## rubidium auride (Pm3̄m, cubic)
HSE06 results
calculated bandgap energy: 0.53 eV

## AgCuAu (I4mm, tetragonal)
PBE results
V/N: 15.9 Å3/atom

## BaFe₂TiO₆ (R3, rhombohedral), under uniaxial strain of +2% in the [0001] direction
r2SCAN results
reciprocal of the direction-averaged inverse hole effective mass: 1.699 m0
largest atomic spin magnetic moment: 3.953 μB
strain energy: 2.680 meV/atom
axial stress under uniaxial loading (tensile positive): 3.867 GPa

## Li₄TeSeO₈ (Amm2, orthorhombic)
SCAN results
remark: doubtful
reciprocal of the direction-averaged inverse hole effective mass: 2.488 m0

## CoPtPdMn (Pmmm), -2.4% uniaxial strain along [010]
MACE-MPA-0 (machine-learned potential) results
V/N: 14.0 Å3/atom

## LiLaHfTiO₆ (F4̄3m, cubic), P = 2.5 GPa
PBE results
remark: doubtful
reciprocal of the direction-averaged inverse hole effective mass: 1.448 m0

## Fe2Co3Ni3 (P-4m2)
revPBE results
magnetic moment per atom: 1.51 μB per atom

## TaMo₂ReS₈ (Pmm2, orthorhombic)
r2SCAN+D3(BJ) results
calculated bandgap energy: 0.00 eV

## chromium tribromide, free-standing 2D crystal
optB86b-vdW results
largest atomic spin magnetic moment: 2.960 μB

## Mg₃ZnO₄ (Pm3̄m, cubic)
rigid-ion Morse (force field) results
energy relative to the Pmmm phase: 1.08 meV/atom

## TiCoGa5 (P4/mmm), +2% uniaxial strain along [001]
rev-vdW-DF2 results
electronic density of states near the Fermi level (within about 0.2 eV): 0.408 states/eV per atom
strain energy: 1.970 meV/atom
axial stress under uniaxial loading (tensile positive): 2.570 GPa

## Cs₄PF (Pmn2₁, orthorhombic), (001) in-plane biaxial strain of +4.5%
PBEsol results
V/N: 46.5 Å3/atom

## zinc-blende aluminum phosphide, shear strain of +1.12% between the [110] and [001] directions
GFN1-xTB (tight binding) results
lowest ω_opt(Γ) (< 0 if imaginary): 366.0 cm-1

## lithium gallium selenide (Pmn2₁, orthorhombic)
r2SCAN results
remark: doubtful: it includes the strain energy of another functional's geometry
configurational energy (I4̄2d ordering taken as zero): 85.15 meV/atom

## PbCu₂ (I4/mmm, tetragonal)
PET-OMat-S (machine-learned potential) results
formation energy per atom: 0.24 eV/atom

## In₂SbAs (P3m1, trigonal)
PBE results
V/N: 33.0 Å3/atom

## W₄Se₅Te₃ (P3m1, trigonal)
LDA results
reciprocal of the direction-averaged inverse hole effective mass: 1.095 m0

## Mg₃SSe₂ (P3m1, trigonal), under uniaxial strain of -1% in the [112̄0] direction
PBE results
V/N: 25.5 Å3/atom

## Tl2PbSnF6 (P4/mmm)
SevenNet-0 (machine-learned potential) results
formation energy per atom: -2.02 eV/atom

## CsKF₂ (R3̄m, rhombohedral)
PBE results
effective mass of electrons: 0.47 m0

## LuNi2Ga2C (I4/mmm)
SevenNet-0 (machine-learned potential) results
remark: without LO-TO splitting
highest Γ-point phonon frequency: 605 cm-1

## GaAlP₂ (P3m1, trigonal), P = 0.5 GPa
PBE results
effective mass of electrons: 0.30 m0

## silver chromium disulfide (R3̄m, rhombohedral)
PBEsol results
reciprocal of the direction-averaged inverse hole effective mass: 2.234 m0
largest atomic spin magnetic moment: 2.779 μB
experimental value: AgCrS2 (R3m): ordered moment = 2.66 μB (for Cr, at 1.5 K, by neutron diffraction, on a powder)

## BiSc5Se2Te7, sheet
LAK results
remark: doubtful
electron affinity: 4.79 eV

## SnReS3Se (P3m1)
rev-vdW-DF2 results
density: 6.235 g cm⁻³
mean nearest-neighbour distance: 2.511 Å
unit cell dimension a: 3.567 Å
lattice parameter c: 11.60 Å
mean distance between the rhenium site and the 6 closest atoms: 2.488 Å

## MgCNi₃ (Pm3̄m, cubic)
PBEsol results
V/N: 10.7 Å3/atom

## CuIn2GeO6 (P-6m2), -3% biaxial strain in the (11-20) plane
LDA results
ε_⊥ (normal to the (112̄0) plane): 5.647 %

## bismuth telluride (R3̄m, rhombohedral), (0001) in-plane biaxial strain of +1%
GFN1-xTB (tight binding) results
strain energy: 0.842 meV/atom
average of the two in-plane principal stresses (tension taken as positive): 0.424 GPa

## PdNi₂ (P3̄m1, trigonal), under uniaxial strain of -1% in the [0001] direction
PBEsol results
remark: doubtful: the run may have ended in a false, metastable or unconverged electronic or spin state
electronic density of states near the Fermi level (within about 0.2 eV): 1.115 states/eV per atom
Fermi-surface average of v_F: 2.863 10⁵ m/s
largest atomic spin magnetic moment: 0.001 μB
strain energy: 1.348 meV/atom
axial stress under uniaxial loading (tensile positive): 26.28 GPa

## PbGe3 (P-4m2), on the lattice of SnGe3
PBEsol+SOC results
remark: doubtful
electronic density of states near the Fermi level (within about 0.2 eV): 0.104 states/eV per atom

## Hf₃ZrN₄ (Imm2, orthorhombic), under uniaxial strain of -2% in the [010] direction
r2SCAN results
electronic density of states near the Fermi level (within about 0.2 eV): 0.212 states/eV per atom
strain energy: 8.227 meV/atom
axial stress under uniaxial loading (tensile positive): -11.28 GPa

## Ga₅P₂As₃ (R3m, rhombohedral), under uniaxial strain of +1.5% in the [112̄0] direction
GFN1-xTB (tight binding) results
V/N: 23.5 Å3/atom